{"formula": "Sr2Ti6O13", "sg": "C2/m", "case": "neutral O vacancy", "xc": "r2SCAN", "change in total supercell magnetisation on introducing a vacancy [μB]": 0.02}
{"formula": "Th2CoC", "sg": "Cmcm, No. 63", "case": "(111) surface plane, non-spin-polarized", "xc": "r2SCAN", "γ_surf [J m⁻²]": 1.09}
{"formula": "alpha-PbO", "case": "start: r²SCAN", "xc": "G0W0 from r²SCAN", "minimum direct gap from r²SCAN-based G₀W₀ [eV]": 3.33, "energy difference between the lowest direct and fundamental quasiparticle gaps (G₀W₀, r²SCAN starting point) [eV]": 1.24, "observed": "smallest direct gap = 2.84 eV (300 K, optical absorption)"}
{"formula": "LiCuGa2Te4", "sg": "I-4, No. 82", "xc": "r²SCAN+rVV10", "crystal density [g/cc]": 5.35, "formation energy ΔE_cp relative to the most competing phases [meV atom⁻¹]": 10, "E_coh per atom [eV/atom]": 3.24}
{"formula": "MnCuAl2", "sg": "P4/mmm, No. 123", "case": "(103) surface plane", "xc": "r2SCAN", "γ_surf [J m⁻²]": 1.53}
{"formula": "Ce5Si3", "sg": "P6_3/mcm, No. 193", "case": "(10-10) surface plane", "xc": "r2SCAN", "γ_surf [J m⁻²]": 0.98}
{"formula": "KV2Te3", "sg": "P21/m", "xc": "r²SCAN+rVV10", "calculated minimum direct band gap [eV]": 0.71}
{"formula": "Mg8Sc15AlO32", "sg": "R-3m, No. 166", "case": "compare: mixture", "xc": "LDA", "volume in the local-density approximation [Å3/atom]": 11.34, "LDA formation energy [eV/atom]": -3.599}